Calculations on PbFCl-type ZrOS with HSE06 hybrid DFT yield a high-frequency dielectric constant of 8.53, a RI of 2.92, a double refraction of 0.083, a normal-incidence reflectivity from ε$_∞$ of 0.240 and an α$_{el}$ of 7.06 Å³ per formula unit.
Calculations on orthorhombic perovskite ScNdO$_3$ with HSE06 hybrid DFT yield a high-frequency dielectric constant of 4.24, a RI of 2.06, a double refraction of 0.047, a normal-incidence reflectivity from ε$_∞$ of 0.120 and an α$_{el}$ of 8.04 Å³ per formula unit. When ScNdO3 (Pnma) is measured, the refractive index is 2.15 (film, ellipsometry at 400 nm).